Calculated properties

delta-WN (space group P-6m2), +4.5% uniaxial strain along [0001] / r²SCAN-L / electronic density of states near the Fermi level (within about 0.2 eV) 0.568 states/eV per atom / mean Fermi velocity ⟨vF⟩ 6.672 10⁵ m/s / energy relative to the unstrained structure 30.66 meV/atom / uniaxial stress σ (positive in tension) 22.43 GPa
tetragonal Ba2SrTlO (space group P4/mmm) / HSEsol / elastic constant C33 70.29 GPa / elastic constant C44 26.48 GPa / Poisson's ratio (Voigt–Reuss–Hill average) 0.251 / longitudinal wave velocity of the polycrystalline aggregate 3.252 km/s / aggregate shear-wave velocity VS 1.875 km/s / ΘD (elastic) 198.4 K
orthorhombic Nb2Pd2GeSi (space group Pmc21) / PBEsol / bulk modulus 205 GPa
tetragonal MnGe4S5 (space group I4) / HSE06 (remark: not the ground state) / computed electronic band gap 0.69 eV
C7H6N4S3 (space group P-1) / HSE06+D3 / a-axis lattice constant 8.060 Å / lattice parameter b 8.368 Å / lattice parameter c 8.356 Å / mass per unit volume 1.615 g/cm³ / ⟨dNN⟩ 1.291 Å [expt.: a = 7.886, b = 8.289, c = 8.34 Å (single crystal, 100 K, single-crystal X-ray diffraction, on the paper's own axes)]
NiPtCu6 (space group P4/nmm) / PBEsol / atomic volume 11.7 Å³/atom
cubic HfNi4Hg (space group F-43m) / HSE06 / Poisson's ratio (Voigt–Reuss–Hill average) 0.325 / longitudinal wave velocity of the polycrystalline aggregate 4.696 km/s / aggregate shear-wave velocity VS 2.393 km/s / ΘD (elastic) 337.7 K
monoclinic Mg2SnZnSe4 (space group C2/m) / PET-OMat-S+D3(BJ) (machine-learned potential) / lowest zone-centre optic mode frequency (negative when imaginary) 38.57 cm⁻¹
triclinic C16H10HgN4O2 (space group P-1), external pressure of 2 GPa / r²SCAN+D3(BJ) / atomic volume 9.3 Å³/atom [expt.: C16H10HgN4O2 (P-1) at ambient pressure: volume 10.44 Å³/atom (85 K, diffraction)]
monoclinic Zr2TiWN4 (space group C2/m) / LDA / electronic density of states near the Fermi level (within about 0.2 eV) 0.311 states/eV per atom
hexagonal lead sulphide (space group P63mc) / r²SCAN+rVV10 / atomic volume 29.4 Å³/atom [expt.: PbS (Fm-3m): volume 26.06 Å³/atom (250 K, diffraction)]
monoclinic W2VSe6 (space group C2/m) / optB88-vdW / computed electronic band gap 0.00 eV